Calculated properties

Q: What does GW (G₀W₀@HSE06) give for PbBr3 in C2/m, no. 12 (under +2.25% shear between [100] and [010])?
A: The computed VBM–CBM gap is 3.72 eV.

Task: estimate the LDA result for LaZnSi in I41md, no. 109.
Answer: DOS within ~0.2 eV of E_F 0.729 states/eV per atom

Task: estimate the PET-MAD-S 1.6 (machine-learned potential) result for AgF2H in P63/mmc, no. 194.
Answer: formation energy per atom -1.40 eV/atom

Q: What does r2SCAN+SOC give for TaMo3N4 in P-3m1, no. 164?
A: The mean atomic volume is 10.2 A^3/atom.

Q: What does r²SCAN give for Ta2CoNi3 in R-3m?
A: The mean atomic volume is 12.5 A^3/atom.

Q: What does PET-MAD-S 1.6 (machine-learned potential) give for CdHg3Zn2Te6 in P3m1?
A: The G_H is 15.08 GPa, the E_VRH is 40.32 GPa, the stiffness matrix element C11 is 60.22 GPa, the stiffness matrix element C12 is 32.78 GPa, the stiffness matrix element C13 is 27.22 GPa and the stiffness matrix element C33 is 76.82 GPa.

Q: What does r2SCAN+D3(BJ)-ATM give for Cs2TeCl4Br2 in I4/mmm, no. 139?
A: The static dielectric constant κ is 6.9.

Task: estimate the r2SCAN+D4 result for AlBiO4 in P3121.
Answer: mean atomic volume 14.8 A^3/atom

Task: estimate the GGA-PBEsol result for ScCu2Si2 in I4/mmm.
Answer: DOS within ~0.2 eV of E_F 0.226 states/eV per atom, Drude ħω_p (rms average over x, y and z) 4.447 eV, Drude plasma frequency for light polarized in the basal plane 4.602 eV, unscreened plasma frequency along c 4.120 eV, ρ × λ (directional average) 17.96 10⁻¹⁶ Ω m² and ab-plane ρ × λ 18.04 10⁻¹⁶ Ω m²

Task: estimate the optB88-vdW result for Mo3RuN4 in P-3m1, no. 164.
Answer: mean atomic volume 10.2 A^3/atom

Q: What does MACE-MPA-0+D3(BJ) (machine-learned potential) give for BeBiO3 in R3, no. 146 (remark: without LO-TO splitting)?
A: The ω_max(Γ) is 802 cm⁻¹.

Task: estimate the PET-MAD-S 1.6 (machine-learned potential) result for ordered Zr0.25Hf0.75N in I4/mmm, no. 139.
Answer: bulk modulus B_0 225 GPa

Task: estimate the HSE result for HgCdC4N4S4 in I-4, no. 82 (in the unit cell of HgZnC4N4S4).
Answer: computed VBM–CBM gap 3.73 eV
In experiments on unstrained HgCdC4N4S4 (I-4), the band gap is 3.27 eV.

Q: What does r2SCAN+SOC give for FrRbAg2Te2 in P-3m1, no. 164 (under +1.12% shear between [11-20] and [1-100])?
A: The strain energy E_s is 0.247 meV/atom and the shear stress is 0.191 GPa.

Task: estimate the HSE result for CaTe in P63/mmc, no. 194 (+0.5% [1-100] uniaxial strain).
Answer: computed VBM–CBM gap 2.47 eV
Measurements on unstrained CaTe (Fm-3m) find an optical gap of 4.1 eV.

Task: estimate the MACE-MPA-0 (machine-learned potential) result for WSiO4 in I41md, no. 109.
Answer: bulk modulus B_0 211 GPa